Simulation summary

According to GGA-PBEsol, barium zirconium oxide (BaZrO3) (I4/mcm, No. 140) (biaxially strained by +1.5% in the (001) plane) has a length of lattice vector a of 5.986 Å, a c lattice constant of 8.312 Å, a mass per unit volume of 6.168 g cm⁻³, a mean distance to the closest neighbouring atom of 2.258 Å, a smallest first-neighbour distance of zirconium of 2.078 Å and a maximum first-shell bond length around zirconium of 2.118 Å. In the lab, unstrained BaZrO3 (cubic, Pm-3m) shows a density of 6.26 g/cm³ (theoretical (X-ray) density). According to GGA-PBEsol, manganese silver nitride (Mn3AgN) (P-4m2, No. 115) has a V/N of 11.5 Å³/atom. Measurements on Mn3AgN (Pm-3m) find a volume of 12.99 Å³/atom (diffraction). According to r²SCAN, zinc-blende ZnSe (F-43m) (+1% uniaxial strain along [110]) has a V/N of 22.8 Å³/atom. Experimentally, unstrained ZnSe (F-43m) has a volume of 22.55 Å³/atom (diffraction). According to vdW-DF, cesium potassium iodide (CsK2I3) (P-3m1, No. 164) has a heat of formation of -2.00 eV/atom. At the r²SCAN level, potassium indium iodide (K3InI4) (I4/mmm, No. 139) shows a lowest optical-branch frequency at the BZ center (negative for an imaginary mode) of 13.11 1/cm, an average high-frequency dielectric constant of 3.573 and a mean long-wavelength refractive index of 1.890. At the PET-OMAD-S (machine-learned potential) level, Ag2CdSnSSe3 (Cm) shows a heat of formation of -0.30 eV/atom. According to GGA-PBEsol, MgAu2Al intermetallic (Fm-3m, No. 225) has a V/N of 16.5 Å³/atom. At the r²SCAN level, cesium mercury hafnium sulfide (Cs2Hg3Hf2S8) (P-1, No. 2) (remark: doubtful) shows a mh* (harmonic average over directions) of 3.262 m0. According to r²SCAN, Fe2CuAl3 intermetallic (P4/mmm, No. 123) ([110] axis strained uniaxially by -0.75%) has a lowest optical-branch frequency at the BZ center (negative for an imaginary mode) of 153.4 1/cm. At the PBEsol+SOC level, ordered InSb0.25P0.75 (Pm-3m, No. 221) shows an average DOS within approximately ±0.2 eV of the Fermi level of 0.562 states/eV per atom. According to r²SCAN, CaBi2ZrO6 (R3) (at 6 GPa) has a lowest optical-branch frequency at the BZ center (negative for an imaginary mode) of 83.17 1/cm, an average high-frequency dielectric constant of 5.362, a mean long-wavelength refractive index of 2.316 and a double refraction (ne − no) of -0.079. At the r²SCAN+SOC level, ZrTi2ZnIn2 (I4/mmm) shows a heat of formation of -0.28 eV/atom.